Calculations on the (101) surface plane of tetragonal SrCaF<sub>4</sub> in No. 123 (12.9 Å film) with PBE0@PBE yield a theoretical smallest valence-to-conduction band gap at the same k-point of 9.245 eV.

Measurements on MoO3 (orthorhombic alpha-MoO3, Pnma) find a smallest direct gap of 3.2 eV (nanostructure, diffuse reflectance spectroscopy). With HSE06@PBE, we obtain for a 2D form of ε-MoO<sub>3</sub> (2 layers) a theoretical smallest valence-to-conduction band gap at the same k-point of 4.187 eV.

Calculations on ScZnAlO4 in R3m with DFT (PBE) yield a theoretical smallest valence-to-conduction band gap at the same k-point of 3.442 eV.

Experimentally, bulk MgCl2 (R-3m) has a band gap of 9.2 eV. With hybrid DFT (HSE06), we obtain for a sheet of alpha-MgCl2 in R-3m (1 layer) a theoretical smallest valence-to-conduction band gap at the same k-point of 7.532 eV.

Calculations on a sheet of Ge4S2SeTe in Pm (2 layers) with HSE06@PBE yield a theoretical smallest valence-to-conduction band gap at the same k-point of 0.685 eV.

With PBE0@PBE, we obtain for trigonal SnSSe in No. 156 a theoretical smallest valence-to-conduction band gap at the same k-point of 2.256 eV.

In experiments on bulk LiI (rock salt, Fm-3m), the band gap is 6.1 eV (mostly low-temperature values). With HSE06@PBE, we obtain for the (001) surface plane of cubic LiI (14.8 Å film) a theoretical smallest valence-to-conduction band gap at the same k-point of 5.238 eV.

Calculations on a film with its surfaces parallel to the (11-20) planes of BaSrO<sub>2</sub> (about 8 Å thick ({110} on the underlying cubic axes), with Ca for the outermost Ba) with HSE06@PBE yield a theoretical smallest valence-to-conduction band gap at the same k-point of 3.308 eV.

Experimentally, Si3N4 (c (cubic), Fd-3m) has a band gap of 4.8 eV. With PBE0@PBE, we obtain for beta-Si<sub>3</sub>N<sub>4</sub> a theoretical smallest valence-to-conduction band gap at the same k-point of 6.674 eV.

Measurements on bulk Mo0.5W0.5S2 (alloy, P63/mmc) find a smallest direct gap of 1.86 eV (300 K, A exciton transition energy, exciton binding not added). With GLLB-SC, we obtain for a 2D form of monoclinic WMoS<sub>4</sub> in No. 12 (1 layer) a theoretical smallest valence-to-conduction band gap at the same k-point of 2.444 eV.

Calculations on a film with its surfaces parallel to the (010) planes of KO<sub>3</sub>Cl (about 8 Å thick, with S for the outermost O) with DFT (r2SCAN) yield a theoretical smallest valence-to-conduction band gap at the same k-point of 3.803 eV.

Experiment gives bulk Cs2O (R-3m) a smallest direct gap of 2.2 eV (powder, 4.2 K, optical absorption). Calculations on the (11-20) surface plane of anti-CdCl2-type Cs<sub>2</sub>O (4.1 Å film) with DFT (PBEsol) yield a theoretical smallest valence-to-conduction band gap at the same k-point of 0.920 eV.

With HSE06@PBE, we obtain for the (100) surface plane of orthorhombic In<sub>2</sub>AlP<sub>2</sub>As in No. 44 (4.2 Å film) a theoretical smallest valence-to-conduction band gap at the same k-point of 2.671 eV.

With SCAN, we obtain for orthorhombic Ga<sub>4</sub>AlP<sub>5</sub> in No. 44 a theoretical smallest valence-to-conduction band gap at the same k-point of 2.048 eV.

With PBE+D3(BJ), we obtain for monoclinic Sn<sub>2</sub>Pt<sub>2</sub>S<sub>7</sub>Se in No. 8 a theoretical smallest valence-to-conduction band gap at the same k-point of 1.167 eV.

Calculations on a 2D form of monoclinic In<sub>3</sub>GaSe<sub>3</sub>S in No. 6 (1 layer) with HSE06@PBE yield a theoretical smallest valence-to-conduction band gap at the same k-point of 2.508 eV.

In the lab, bulk SiO2 (P42/mnm) shows an optical gap of 8.75 eV (single crystal, 290 K, optical absorption threshold). With hybrid DFT (HSE06), we obtain for the (100) surface plane of α-cristobalite SiO<sub>2</sub> (5.0 Å film) a theoretical smallest valence-to-conduction band gap at the same k-point of 7.633 eV.

Experimentally, bulk SnO (P4/nmm) has a smallest direct gap of 2.5 eV. Calculations on a 2D form of orthorhombic SnO in No. 31 (1 layer) with GLLB-SC yield a theoretical smallest valence-to-conduction band gap at the same k-point of 4.573 eV.

Calculations on the (110) surface plane of cubic LiMgAs in No. 216 (11.0 Å film) with DFT (r2SCAN) yield a theoretical smallest valence-to-conduction band gap at the same k-point of 1.898 eV.

With DFT (PBEsol), we obtain for the (110) surface plane of tetragonal HfSiO<sub>4</sub> in No. 141 (7.0 Å film) a theoretical smallest valence-to-conduction band gap at the same k-point of 4.233 eV.

When bulk AgInTe2 (I-42d) is measured, the smallest direct gap is 1.12 eV (300 K, absorption). With DFT (PBE), we obtain for the (11-20) surface plane of rhombohedral AgInTe<sub>2</sub> in No. 160 (7.0 Å film) a theoretical smallest valence-to-conduction band gap at the same k-point of 0.559 eV.

Measurements on MgTe (F-43m) find a band gap of 3.6 eV. Calculations on MgTe in P6422 with DFT (PBE) yield a theoretical smallest valence-to-conduction band gap at the same k-point of 1.621 eV.

Experimentally, GeSe (Pnma) has a smallest direct gap of 1.52 eV (nanostructure, 4 layers, diffuse reflectance). Calculations on a 2D form of alpha-GeSe in No. 62 (2 layers) with DFT-LDA yield a theoretical smallest valence-to-conduction band gap at the same k-point of 1.000 eV.

Experiment gives MgZn2O3 (alloy, P63mc) a band gap of 3.99 eV (film, optical transmission). With hybrid DFT (HSE06), we obtain for the (010) surface plane of orthorhombic MgZn<sub>2</sub>O<sub>3</sub> in No. 44 (4.9 Å film) a theoretical smallest valence-to-conduction band gap at the same k-point of 3.788 eV.